Calculated properties

crystal  space group  system  theory  mean atomic volume [Å3/atom]  experimental value
O5Ta2  Pmmn  -  optB88-vdW  14.1  O5Ta2 (Pmmm): volume 12.73 Å³/atom (diffraction)
As4CdIn4S  R3m  +1% biaxial strain in the (10-10) plane  r2SCAN meta-GGA  28.3  -
HfO2  C2/m  -  SevenNet-l3i5 (machine-learned potential)  14.7  HfO2 (P21/c): volume 11.53 Å³/atom (diffraction)
MnO  R-3m  -1% uniaxial strain along [11-20]  PET-OMat-S (machine-learned potential)  11.5  unstrained MnO (Fm-3m): volume 10.97 Å³/atom (diffraction)